Simulation summary

Ca₂AuZnSn₂ (P6̄m2), recoil-free γ-ray resonance absorption by tin-119 by DFT-r2SCAN => mean isomer shift against CaSnO3 or SnO2 1.81 mm/s
ScCu₆Al₆ (Immm) by DFT-r2SCAN => absorption of a small sphere in water (400 to 700 nm) 14 μm²/μm³, absorption of a small sphere in water (700 to 1350 nm) 4.8 μm²/μm³
Ba₂Al₂S₅ (C2/c) by r2SCAN + SOC => valence spin splitting 0.00 meV, valence spin splitting coefficient α 0.00 eV Å, conduction spin splitting 0.00 meV, conduction spin splitting coefficient α 0.00 eV Å
CsTl(SO4)2 (R-3) by DFT-r2SCAN => energy above hull 0.0 meV/atom, cohesive energy 4.14 eV/atom, density 4.54 g/cm³, formation energy with spin-orbit coupling -1.512 eV/atom
RbNa2BiCl6 (R3) by r2SCAN shifted to the HSE06 gap + SOC => onset of direct absorption at 1 per μm 3.98 eV, calculated onset above band gap 0.00 eV, onset of direct absorption at 10 per μm 3.98 eV, direct absorption at 589 nm 0.00 per μm, efficiency of an ideal solar cell 0.5 μm thick by direct absorption 0.0 %
CoGe (cobalt monogermanide) (Pnma) by DFT-r2SCAN => quadrupole coupling size (Ge) 39.8 MHz, highest NQR line (Ge) 6.52 MHz
La₂Au₃Al₄Sb (P4̄m2) by DFT-r2SCAN => interband ε2 (3 eV) 14, interband ε2 (5 eV) 7.8
HfNiRuAl (F-43m) by DFT-r2SCAN => permittivity at 633 nm (ε1) 5.2, permittivity at 633 nm (ε2) 14
Ca₃Au₄Zn₂ (C2/m) by DFT-r2SCAN => nearest neighbours (Au–Zn) 2.57 Å, nearest neighbours (Ca–Au) 3.04 Å
Hf₃RhAu₂Al₃ (P6̄2m) by DFT-r2SCAN => nearest neighbours (Au–Al) 2.60 Å, nearest neighbours (Rh–Al) 2.60 Å, nearest neighbours (Hf–Rh) 2.75 Å
Ta5RhPt4 (P4/mmm) by DFT-r2SCAN => plasma frequency 5.98 eV, rms Fermi velocity 6.16 ×10⁵ m/s, resistivity times mean free path 8.98 ×10⁻¹⁶ Ω m², lowest plasma frequency 5.00 eV, highest plasma frequency 6.42 eV, resistivity times mean free path along best axis 7.75 ×10⁻¹⁶ Ω m²
Ba₂CaSnTe₄ (P2/m) by r2SCAN+rVV10 => bulk over shear modulus 1.78, longitudinal sound speed 3.54 km/s, transverse sound speed 2.00 km/s, mean sound speed 2.23 km/s, Debye temperature 198 K, minimum lattice thermal conductivity 0.37 W/(m K)
K₄Nb₂OS₁₀ (Pca2₁) by r2SCAN+rVV10 shifted to the HSE06 gap => calculated onset above band gap 0.09 eV, onset of direct absorption at 10 per μm 2.89 eV, direct absorption at 589 nm 0.00 per μm, efficiency of an ideal solar cell 0.5 μm thick by direct absorption 11.4 %
CsNaNpF₆ (P3̄1c) by DFT-r2SCAN => net magnetic moment 0.3 μB per atom
Cd₄Te₃Se (P4̄3m) by DFT-HSE06 => calculated band gap 1.4 eV
MnAg₂Au₅ (I4/mmm) by DFT-r2SCAN => formation energy -0.1 eV per atom
Zr2CoSn2 (C2/m) by DFT-r2SCAN (remark: metallic, and in good metals electrons carry most of the heat) => bulk over shear modulus 1.96, longitudinal sound speed 4.92 km/s, transverse sound speed 2.71 km/s, mean sound speed 3.02 km/s, Debye temperature 330 K, minimum lattice thermal conductivity 0.78 W/(m K)
Ca₂Rh₃As₂ (C2/m) by DFT-r2SCAN => interband ε2 (3 eV) 9.0, interband ε2 (5 eV) 6.3
C20H12Br2N2 (P-1) by DFT-r2SCAN => r2SCAN gap without the coupling 2.62 eV
CaFeAsF (P4/nmm) by DFT-r2SCAN => gap slope with pressure -34.7 meV/GPa, calculated gap slope with log volume 2.47 eV, calculated least direct gap slope with log volume 2.49 eV, log moment slope with log volume 0.51, hydrostatic bulk modulus 71.1 GPa [measured: CaFeAsF (Cmme): bulk modulus = 89.4 GPa (powder, 40 K, synchrotron XRD in helium)]
EuBi₂ (I4₁/amd) by r2SCAN+rVV10 => nearest neighbours (Bi–Bi) 3.19 Å, nearest neighbours (Eu–Bi) 3.38 Å
Zn₄In (Cmcm) by DFT-r2SCAN => interband ε2 (3 eV) 6.3, interband ε2 (5 eV) 1.3
MgS (R3m) by DFT-r2SCAN => energy above hull 29 meV/atom, cohesive energy 3.98 eV/atom, density 2.06 g/cm³ [measured: MgS (Fm-3m): cohesive energy = 739 kJ/mol (heats of formation), density = 2.68 g/cm³ (pycnometry)]
LiAc₃Fe₂O₉ (P3̄m1) by DFT-HSE06 => sizes of the largest moments within atomic spheres (Fe) 3.40 μB